rubidium iodide [#225], on the lattice of RbBr by r²SCAN (remark: without LO-TO splitting) → top optical phonon 113 cm⁻¹ [experimental value: RbI (Fm-3m): highest zone-centre phonon 76 cm⁻¹ (film, far-infrared transmission)]
ZnO [P42/mnm], -2.25% uniaxial strain along [100], other dimensions held by PET-OMat-S (machine-learned potential) (remark: without LO-TO splitting) → top optical phonon 565 cm⁻¹ [experimental value: ZnO (P63mc): highest zone-centre phonon 552 cm⁻¹ (the silent B1 mode, at 10 K, by inelastic neutron scattering, on a single crystal)]
CuAlNCl [#160] by vdW-DF-cx (remark: without LO-TO splitting) → top optical phonon 723 cm⁻¹
GaSc₂N₃ [#164] by GGA-PBE (remark: without LO-TO splitting) → top optical phonon 632 cm⁻¹
HfW2S3Se3, sheet by GGA-PBEsol (remark: without LO-TO splitting) → top optical phonon 405 cm⁻¹
GeTi₂O₆ [#5], on the lattice of HfTi2O6 by GGA-PBEsol (remark: without LO-TO splitting) → top optical phonon 877 cm⁻¹
Zr5C2N3 [C2/m] by PET-OMat-S (machine-learned potential) (remark: without LO-TO splitting) → top optical phonon 573 cm⁻¹
NbSiC₂ [#186], at 10 GPa by GGA-PBEsol (remark: without LO-TO splitting) → top optical phonon 755 cm⁻¹
spinel Sc₂ZnO₄ by MACE-MPA-0 (machine-learned potential) (remark: without LO-TO splitting) → top optical phonon 603 cm⁻¹
Al₃AsSb₂ [#156] by MACE-MPA-0 (machine-learned potential) (remark: without LO-TO splitting) → top optical phonon 323 cm⁻¹
cadmium telluride by GGA-PBE (remark: without LO-TO splitting) → top optical phonon 132 cm⁻¹ [experimental value: highest zone-centre phonon 141 cm⁻¹ (Raman scattering)]
AlFe3O6 [R3] by SevenNet-0 (machine-learned potential) (remark: without LO-TO splitting) → top optical phonon 603 cm⁻¹
PbSiGe₂ [#115], on the lattice of SnSiGe2 by GGA-PBEsol (remark: without LO-TO splitting) → top optical phonon 370 cm⁻¹
zinc-blende MnN [F-43m], +2% biaxial strain in the (110) plane by GGA-PBEsol (remark: without LO-TO splitting) → top optical phonon 560 cm⁻¹
Na₂LiAlH₆ [#225], -1% uniaxial strain along [110] by GGA-PBEsol (remark: without LO-TO splitting) → top optical phonon 1655 cm⁻¹
TiW₂Se₆ [#148] by LDA (remark: without LO-TO splitting) → top optical phonon 332 cm⁻¹
MnPtGa [F-43m], on the lattice of MnPtSb by r²SCAN (remark: without LO-TO splitting) → top optical phonon 166 cm⁻¹
SbBN2 [P-3m1] by LDA (remark: without LO-TO splitting) → top optical phonon 747 cm⁻¹
B2 RuAl [Pm-3m] by GGA-PBE (remark: without LO-TO splitting) → top optical phonon 309 cm⁻¹
Ga₅Al₃Se₈ [#156] by MACE-MPA-0+D3(BJ) (machine-learned potential) (remark: without LO-TO splitting) → top optical phonon 397 cm⁻¹
Mo₃AgS₃ [#176] by GFN1-xTB (tight binding) (remark: without LO-TO splitting) → top optical phonon 242 cm⁻¹
TiTa₂NbO₈ [#35] by PET-OMat-S (machine-learned potential) (remark: without LO-TO splitting) → top optical phonon 708 cm⁻¹
Al₂TaNbO₈ [#82] by SevenNet-l3i5 (machine-learned potential) (remark: without LO-TO splitting) → top optical phonon 779 cm⁻¹
PbCdSe₂ [#160] by PET-MAD-S 1.6 (machine-learned potential) (remark: without LO-TO splitting) → top optical phonon 175 cm⁻¹
TiBi2FeO6 [C2/m] by PET-OMat-S (machine-learned potential) (remark: without LO-TO splitting) → top optical phonon 621 cm⁻¹
t-zirconium dioxide, at 6 GPa by GGA-PBEsol (remark: without LO-TO splitting) → top optical phonon 670 cm⁻¹ [experimental value: ZrO2 (tetragonal, P42/nmc) at ambient pressure: highest zone-centre phonon 648 cm⁻¹ (powder, Raman spectroscopy)]
PbSnSSe [#25], +3% shear strain between [010] and [100] by GGA-PBE (remark: without LO-TO splitting) → top optical phonon 150 cm⁻¹
SnBi₂Sb₂Te₇ [#164] by PET-OMat-S+D3(BJ) (machine-learned potential) (remark: without LO-TO splitting) → top optical phonon 154 cm⁻¹
Pt₂GeSi [#4] by MACE-MPA-0 (machine-learned potential) (remark: doubtful; without LO-TO splitting) → top optical phonon 317 cm⁻¹
TaCu [#221] by GGA-PBEsol (remark: without LO-TO splitting) → top optical phonon 152 cm⁻¹
In4SbP3 [P-43m] by r²SCAN+D3(BJ)-ATM (remark: without LO-TO splitting) → top optical phonon 305 cm⁻¹
CoTi [#221], on the lattice of CoAl by GGA-PBE (remark: without LO-TO splitting) → top optical phonon 286 cm⁻¹